DFT results

Y4IrAg3 (P4/mmm, no. 123) by DFT (r2SCAN) => average DOS within approximately ±0.2 eV of the Fermi level 0.706 states/eV per atom
HfTi4NbN6 (P4mm, no. 99) by HSE03 => average DOS within approximately ±0.4 eV of the Fermi level 0.337 states/eV per atom
ZrTiSi2O8 (I-4m2, no. 119) by HSEsol => calculated electronic band gap 4.22 eV
Mg5Ga2 (C2/c, no. 15) by DFT (LDA) => average DOS within approximately ±0.4 eV of the Fermi level 0.333 states/eV per atom
Pd3Cu2 (P4/mmm, no. 123), (101) slab, 10.8 Å film by hybrid DFT (HSE06) => calculated electronic band gap 0.00 eV
CaMgP2Se6, neutral magnesium-on-phosphorus antisite defect (Mg_P) in a sheet, 30-atom cell by AM05 (remark: doubtful: the moment doesn't fit the electron count, so bands are partly filled on this k-mesh) => net spin magnetisation per cell 1.524 Bohr magnetons, maximum atom-resolved spin moment 0.217 Bohr magnetons
W2Mo2SSe7 (P3m1, no. 156), neutral molybdenum vacancy (V_Mo) (next to 6 Se), 36-atom cell by rev-vdW-DF2 (remark: doubtful: the moment doesn't fit the electron count, so bands are partly filled on this k-mesh) => net spin magnetisation per cell 0.750 Bohr magnetons, maximum atom-resolved spin moment 0.121 Bohr magnetons
RuPt (P4/mmm, no. 123), (110) slab, 9.5 Å film by PET-OMat-S (machine-learned potential) => γ_surf 2.42 J/m^2
Mg2MnCl6, neutral manganese-on-magnesium antisite defect (Mn_Mg) in a sheet, 27-atom cell by DFT (PBEsol) => ionisation energy 6.22 eV
MnAl (I41/amd), (101) surface, 13.2 Å film by AM05 => net magnetization 1.37 μB/atom
TiNi3Zn2 (P-3m1), (10-10) surface, 10.6 Å film by hybrid DFT (HSE06) => average DOS within approximately ±0.2 eV of the Fermi level 0.452 states/eV per atom
gamma-InSe, beryllium at the selenium position (Be_Se) (site 1 of 2), 1 in 14 by rVV10 (remark: doubtful: the moment doesn't fit the electron count, so bands are partly filled on this k-mesh) => net spin magnetisation per cell 1.798 Bohr magnetons, maximum atom-resolved spin moment 0.313 Bohr magnetons
Ca4MgTe5 (Immm, no. 71) by DFT (r2SCAN) => hole effective mass mh* harmonically averaged over directions 0.355 m₀, Voigt–Reuss–Hill shear modulus 26.52 GPa, VRH Young's modulus 65.59 GPa, Hill-averaged Poisson ratio 0.237, longitudinal wave speed cL in a polycrystal 4.202 km/s, aggregate shear-wave velocity VS 2.468 km/s
NbNi4 (Imma) by DFT (r2SCAN) => average DOS within approximately ±0.2 eV of the Fermi level 0.500 states/eV per atom
β-Sn3N4 (P63/m, no. 176) by MACE-MPA-0 (machine-learned potential) => bulk modulus K 128 GPa [measured: Sn3N4 (Fd-3m): bulk modulus = 158 GPa (powder, high-pressure X-ray diffraction in argon)]
ordered GaP0.6As0.4 (Imm2, no. 44) by MACE-MPA-0 (machine-learned potential) => bulk modulus K 77 GPa